Calculated properties

According to HSE06, Ca4AgPSe2 (Cmmm) has a theoretical E$_{g}$^dir of 1.63 eV.
At the r²SCAN level, CeZn6Al3 (Cmcm) shows a cell volume per atom of 16.9 A^3/atom.
According to r²SCAN+rVV10, TaBa$_{2}$TlO$_{6}$ (Fm$\bar{3}$m) has a formation energy ΔE$_{cp}$ relative to the most competing phases of -40 meV per atom.
At the r²SCANh level, CuPS$_{3}$ (C222$_{1}$) shows a formation energy of -0.33 eV/atom.
At the r²SCAN+U+rVV10 level, PtCoI$_{4}$ (P4$_{2}$/mcm) shows a crystallographic density D$_{x}$ of 5.23 g cm⁻³.
According to r²SCAN, WZnTeO$_{6}$ (P2$_{1}$2$_{1}$2) has a theoretical bandgap energy of 3.83 eV.
At the HSE06 level, AgMn$_{2}$LiAs$_{2}$ (P4$_{2}$22) shows a formation energy of -0.50 eV/atom.
At the r²SCAN level, CaU2N4 (R-3m) shows a maximum local magnetic moment of 0.89 μB, a magnetization of 0.00 T and an energy by which FM order is favored over the best competing order of -7 meV per magnetic atom.
According to r²SCAN+rVV10, ordered Cs$_{0.5}$Li$_{0.5}$Cl (C2/c) has a magnetization M of 0.00 μ_B/atom.
At the HSE06 level, rhombohedral CrCl3 (R-3) shows an E$_{g}$ (HSE06) of 3.94 eV. When it is measured, the optical gap is 1.76 eV (single crystal, low-temperature absorbance).
At the r²SCAN+rVV10 level, TiSi$_{2}$O$_{6}$ (P$\bar{1}$) shows a bulk modulus B$_{0}$ of 61 GPa.
According to r²SCAN, NbEuCa$_{2}$O$_{6}$ (R3) has a bulk modulus B$_{0}$ of 120 GPa.
At the r²SCAN+rVV10 level, Cs$_{2}$MgTe$_{2}$O$_{6}$ (C2) shows a magnetization M of 0.00 μ_B/atom.
According to r²SCAN+rVV10, TlTmTe2 (R-3m) has a formation energy of -1.20 eV/atom.
According to PBE, Rh$_{5}$Ca$_{2}$B$_{4}$ (Fmmm) has a shear modulus of elasticity of 82.6 GPa and a Young modulus of 211 GPa.
According to HSE06, Th$_{2}$Y$_{2}$O$_{7}$ (R$\bar{3}$m) has a theoretical E$_{g}$^dir of 5.98 eV.